Computed values

According to r2SCAN, Na3Sr2CaAsSb2 [Amm2] has a volume of 29 Å³/atom. At the PBEsol level, Y3PdAg2 [C2/m] shows a volume of 22 Å³/atom. According to r2SCAN, chalcopyrite CuInS2 [I-42d] (-3% biaxial strain in the (100) plane) has a volume of 21 Å³/atom. As measured, unstrained CuInS2 (I-42d) has a volume of 21.20 Å³/atom (diffraction). At the HSE06 level, NbAl [P63/mmc] shows a volume of 17 Å³/atom. At the PBEsol level, SrLaAg2Ga2 [P-3m1] shows a volume of 24 Å³/atom. According to PBEsol, CsI2 [C2/m] has a volume of 52 Å³/atom. At the r²SCAN+rVV10 level, TiCoSi [P4/nmm] (at 15 GPa) shows a volume of 12 Å³/atom. At the PET-OMat-S (machine-learned potential) level, W2CoPt [Pmm2] shows a volume of 14 Å³/atom. At the rSCAN level, Ca2TiPbO6 [Fm-3m] shows a volume of 13 Å³/atom. According to HSE06, TlCu2NbS4 [Ama2] has a volume of 25 Å³/atom. According to PBEsol, ordered Mg0.5Zn0.5S [R3m] has a volume of 21 Å³/atom. According to PBEsol, ZnSe has a volume of 22 Å³/atom. Experimentally, ZnSe (F-43m) has a volume of 22.76 Å³/atom (diffraction).